DFT results

Task: estimate the r2SCAN+rVV10 result for ThIr2H2 (space group No. 191).
Answer: volume per atom 13 Å^3/atom

Q: What does r2SCAN give for V10Au2Al6C5 (space group R-3m)?
A: The volume per atom is 12 Å^3/atom.

Task: estimate the r2SCAN result for ThCu2Sn (space group No. 194).
Answer: volume per atom 20 Å^3/atom

Task: estimate the r2SCAN+rVV10 result for Li2HfI6 (space group No. 148).
Answer: volume per atom 34 Å^3/atom

Task: estimate the HSE06+D3 result for defect chalcopyrite ZnAl2Te4.
Answer: volume per atom 29 Å^3/atom

Task: estimate the r2SCAN result for Lu2YPt (space group No. 62).
Answer: volume per atom 26 Å^3/atom

Task: estimate the r2SCAN+rVV10 result for half-Heusler LiMgAs.
Answer: volume per atom 19 Å^3/atom

Q: What does r2SCAN+rVV10 give for Ag2TiO3 (space group C2/m)?
A: The volume per atom is 13 Å^3/atom.
As measured, Ag2TiO3 (C2/c) has a volume of 13.18 Å³/atom (diffraction).

Q: What does r2SCAN+rVV10 give for KAcTe2 (space group Fm-3m)?
A: The volume per atom is 34 Å^3/atom.

Task: estimate the r2SCAN result for LaNiSi2 (space group Cmcm).
Answer: volume per atom 18 Å^3/atom

Task: estimate the r2SCAN+rVV10 result for InOF (space group No. 70).
Answer: volume per atom 13 Å^3/atom
In the lab, it shows a volume of 12.48 Å³/atom (diffraction).

Q: What does r2SCAN+rVV10 give for PbVO3Cl (space group Pca21)?
A: The volume per atom is 15 Å^3/atom.

Task: estimate the r2SCAN+rVV10 result for paraelectric BaAl2O4.
Answer: volume per atom 15 Å^3/atom
In the lab, BaAl2O4 (P6322) shows a volume of 14.88 Å³/atom (diffraction).

Q: What does r2SCAN give for Sr4PNI2 (space group P2/m)?
A: The volume per atom is 31 Å^3/atom.

Task: estimate the r2SCAN result for Mg2PtSi (space group No. 194).
Answer: volume per atom 17 Å^3/atom
Experiment gives Mg2PtSi (P63/mmc) a volume of 16.73 Å³/atom (diffraction).

Task: estimate the r2SCAN result for CdGa5Te6 (space group No. 8).
Answer: volume per atom 32 Å^3/atom

Task: estimate the r2SCAN result for NiZnP (space group No. 62).
Answer: volume per atom 13 Å^3/atom

Q: What does r2SCAN+rVV10 give for alpha-MgCl2?
A: The volume per atom is 22 Å^3/atom.
Measurements on it find a volume of 21.88 Å³/atom (diffraction).

Q: What does PBEsol give for HgPo (space group No. 225)?
A: The volume per atom is 29 Å^3/atom.
Experimentally, HgPo (Fm-3m) has a volume of 30.52 Å³/atom (diffraction).

Q: What does rev-vdW-DF2 give for Cs6BiTe (space group No. 38)?
A: The volume per atom is 68 Å^3/atom.

Q: What does r2SCAN give for Hf2N2S (space group No. 194)?
A: The volume per atom is 14 Å^3/atom.

Q: What does r2SCAN give for UCu4Si2 (space group Cmmm)?
A: The volume per atom is 15 Å^3/atom.

Task: estimate the r2SCAN+rVV10 result for K2La2Bi2O (space group No. 139).
Answer: volume per atom 34 Å^3/atom

Task: estimate the r2SCAN result for Ti5Al2C4 (space group R-3m).
Answer: volume per atom 12 Å^3/atom

Task: estimate the r2SCAN+rVV10 result for ordered AgBr0.5Cl0.5 (space group No. 123).
Answer: volume per atom 22 Å^3/atom

Task: estimate the r2SCAN result for Pt3Sn (space group No. 139).
Answer: volume per atom 16 Å^3/atom
When Pt3Sn (Pm-3m) is measured, the volume is 16.00 Å³/atom (diffraction).

Task: estimate the r2SCAN result for La2NiGa (space group No. 38).
Answer: volume per atom 26 Å^3/atom

Q: What does r2SCAN give for Ba2CuSi (space group No. 63)?
A: The volume per atom is 28 Å^3/atom.

Task: estimate the r2SCAN result for K3Cu8S6 (space group C2/m).
Answer: volume per atom 18 Å^3/atom
When it is measured, the volume is 18.72 Å³/atom (diffraction).

Task: estimate the r2SCAN result for ThRu2GeP (space group No. 107).
Answer: volume per atom 17 Å^3/atom

Task: estimate the r2SCAN result for RhAuZn2 (space group Fm-3m).
Answer: volume per atom 14 Å^3/atom

Q: What does PBE give for BaRh2Ge2 (space group No. 139)?
A: The volume per atom is 22 Å^3/atom.